Computed values

Within DFT-PBEsol, Ge4Te3Se in R3m is found to have a Debye temperature from elastic wave velocities of 253.8 K. Within r²SCAN+D3(BJ), Sn3S5Se in P31m is found to have a me* of 0.42 mₑ. MgLaCuZn intermetallic in F-43m (cell parameters taken from MgScCuZn) was studied in DFT-r2SCAN, where its average nearest-neighbor distance ⟨dNN⟩ equals 2.787 angstrom and its average nearest-neighbor distance at the 8-coordinate La site equals 2.787 angstrom. CsInF2Cl2 in P4/mmm was studied in HSE06+BSE, where its binding energy of the first direct exciton equals 0.879 eV, its spectral position of the lowest-energy bright exciton equals 4.159 eV, its reflectance at 589 nm equals 7.738 % and its index of refraction n for 589 nm light equals 1.771. When unstrained CoAl (Pm-3m) is measured, the band gap is 0 eV (metallic, no gap). Within HSEsol, B2 CoAl (strained +4.5% in shear between [001] and [110]) is found to have a calculated VBM–CBM gap of 0.00 eV. Ba2Au3Ga intermetallic in Pmm2 was studied in PET-OMat-S (machine-learned potential), where its volume per atom equals 29.1 Å^3/atom. RbCdPBr3Cl3 in P1 was studied in DFT-PBEsol, where its Voigt–Reuss–Hill shear modulus equals 2.35 GPa, its E_VRH equals 5.91 GPa, its Voigt-Reuss-Hill Poisson ratio ν_VRH equals 0.257, its longitudinal acoustic velocity (polycrystalline average) equals 1.500 km/s and its transverse wave speed cT in a polycrystalline solid equals 0.858 km/s. Within DFT-r2SCAN, CuHg2InS4 in Cm is found to have a ΔEf of -0.42 eV atom⁻¹. Ca2Cu3Ga intermetallic in Cm was studied in r²SCAN+SOC, where its electronic DOS in a window of about ±0.2 eV centered on the Fermi energy equals 0.525 states/eV per atom. Experimentally, Ca2NiN2 (I4/mmm) has a volume of 15.56 Å³/atom (297 K, diffraction). Within DFT-PBEsol, Ca2NiN2 (calcium nickel nitride) in I4/mmm (remark: doubtful: it relaxed to a cell whose proportions differ from the given one's by over 8%) is found to have a volume per atom of 14.9 Å^3/atom. Within DFT-PBEsol, ordered Ga0.4Al0.2In0.4As in R3m is found to have a Voigt–Reuss–Hill shear modulus of 33.39 GPa, an E_VRH of 85.06 GPa, a C11 of 111.7 GPa, a C12 of 39.81 GPa, a C13 of 33.96 GPa and a C33 of 125.5 GPa. Na2ThBr2I4 in C2/m was studied in PET-MAD-S 1.6 (machine-learned potential), where its minimum optical phonon frequency ω_min at the Γ point (imaginary modes negative) equals 26.35 cm^-1. Within PET-OMat-S (machine-learned potential), Li2AgAs (lithium silver arsenide) in P6_3/mmc is found to have a volume per atom of 17.3 Å^3/atom. Within DFT-r2SCAN, RhSi (rhodium silicide) in P2_1/c is found to have an average nearest-neighbor distance at the 13-coordinate Rh site of 2.720 angstrom. Within DFT-PBEsol, CsScS2O8 in P-3m1 is found to have a volume per atom of 17.0 Å^3/atom. TaCoNiCu intermetallic in Pmmm was studied in HSE12 (remark: doubtful: a missing or small moment may come from starting with too little spin, or none; without LO-TO splitting), where its highest phonon wavenumber at q = 0 (without LO–TO splitting) equals 245 cm^-1.